DFT results

InPt6Co [P4/mmm], +1% equibiaxial strain in (001), other strain components zero
functional: r²SCAN
remark: not the ground state
magnetic moment: 0.4 μB/atom

4H-SnS2, uniaxial strain ∥ [11-20]: +2%, transverse dimensions constant
functional: HSE06+D3
onset of strong absorption (10 per μm): 3.629 eV
reflectance at 589 nm: 20.38 %
refractive index at 589 nm: 2.646
extinction coefficient at 589 nm: 0.000
refractive index at 193 nm: 2.789
extinction coefficient at 193 nm: 1.977
experiment: unstrained SnS2 (P-3m1): refractive index 2.85 (in the basal plane)

ReTi2SSe5 [Cm]
functional: r2SCAN+D3(BJ)
formation energy: -0.9 eV/atom

Ir7Cr [Fm-3m]
functional: PBEsol+SOC
magnetic moment: 0.2 μB/atom

SnZn2Ir4Fe [P4/mmm]
functional: MACE-MPA-0 (machine-learned potential)
remark: doubtful: it relaxed to a cell whose proportions differ from the given one's by over 8%
bulk modulus: 216 GPa

Co4As4Te3Se [R3]
functional: LAK
theoretical smallest direct gap: 0.958 eV

Si2H2Cl4 [P21/c], at 1 GPa
functional: r2SCAN+D3(BJ)
remark: without LO-TO splitting
highest zone-center phonon: 2305 cm-1

Au6CsFrSe4 [C2/m]
functional: r²SCAN
theoretical smallest direct gap: 2.304 eV

SnCdBeO4 [I-4]
functional: HSE06
theoretical band gap: 3.3 eV

CoPtSr2Si2 [P-4m2]
functional: SCAN
density of states within about 0.2 eV of the Fermi level: 0.392 states/eV per atom

θ-TaN [P-6m2], applied [1-100]–[11-20] shear of +6.75%
functional: r²SCAN
density of states within about 0.2 eV of the Fermi level: 0.023 states/eV per atom
energy relative to the unstrained cell: 37.22 meV/atom
shear stress: 16.68 GPa

SnNBr [R-3m]
functional: HSE06+D3(BJ)
theoretical smallest direct gap: 1.784 eV

Zn2Rh4TiMg [P4/mmm], applied [100]–[001] shear of +3.6%
functional: LDA
density of states within about 0.2 eV of the Fermi level: 0.372 states/eV per atom
energy relative to the unstrained cell: 5.841 meV/atom
shear stress: 3.892 GPa

Fe2MnNb3 [P4/mmm]
functional: PET-OMat-S (machine-learned potential)
shear modulus (Hill average): 59.43 GPa
Young's modulus (Hill average): 161.4 GPa
elastic constant C11: 279.1 GPa
elastic constant C12: 142.2 GPa
elastic constant C13: 150.2 GPa
elastic constant C33: 263.1 GPa

SnPt4Sc5 [P4/mmm]
functional: PBEsol
density of states within about 0.2 eV of the Fermi level: 0.645 states/eV per atom

A15 Zr3Au [Pm-3n], +1.5% biaxial strain in the (111) plane
functional: EAM (force field)
volume: 23 Å³/atom
experiment: unstrained Zr3Au (Pm-3n): volume 20.64 Å³/atom (diffraction)